Computed values

PBEsol gives Sr2Zn2As3 (space group C2/m) a mean atomic volume of 23.3 A^3/atom. As measured, it has a volume of 23.86 Å³/atom (173 K, diffraction). PET-OMat-S (machine-learned potential) gives Zr3CoBi (space group P21/m) an E_f of -0.33 eV/atom. HSE06 gives MnCdZn2 (space group I4/mmm) a density of electronic states g(E) within roughly 0.4 eV on either side of the Fermi level of 0.292 states/eV per atom and a largest single-site spin moment (m_max) of 4.203 Bohr magnetons. PBEsol predicts that Mn2OsSi (space group F-43m) has a θD^el of 499.7 K. HSE06 gives SrMgF4 (space group Cmcm) a mean atomic volume of 13.8 A^3/atom. In experiments on SrMgF4 (P21), the volume is 13.31 Å³/atom (298 K, diffraction). rev-vdW-DF2 gives Zr3Pt2Se10 (space group C2/m) (remark: doubtful: the gap is so narrow that the bands may be crossed or inverted) a calculated min. direct gap of 0.309 eV. r2SCAN predicts that RuCo6 (space group C2/m) (biaxial ε∥ = +1%, (100) plane) has a density of electronic states g(E) within roughly 0.2 eV on either side of the Fermi level of 0.681 states/eV per atom, a spin polarisation near the Fermi level of -55.41 % and a largest single-site spin moment (m_max) of 1.904 Bohr magnetons. r2SCAN+D3(BJ) predicts that SO2Cl2 (space group Fdd2) (pressure: 1 GPa) (remark: doubtful: it relaxed to a cell whose proportions differ from the given one's by over 8%) has a me* of 1.22 mₑ.